NdCo4B (P6/mmm): theory against experiment

### Lattice constant a
| source | value | notes |
|---|---|---|
| PBE | 5.101 Å | calculated |
| measured | 5.094 Å | diffraction |
| measured | 5.109 Å | CeCo4B type, 298 K |
| measured | 5.079 Å | CeCo4B type, 298 K |

### Volume
| source | value | notes |
|---|---|---|
| PBE | 12.81 Å³/atom | calculated |
| r2SCAN | 12.76 Å³/atom | calculated |
| measured | 12.84 Å³/atom | diffraction |

### Lattice constant c
| source | value | notes |
|---|---|---|
| PBE | 6.82 Å | calculated |
| measured | 6.879 Å | CeCo4B type, 298 K |
| measured | 6.857 Å | diffraction |
| measured | 6.888 Å | CeCo4B type, 298 K |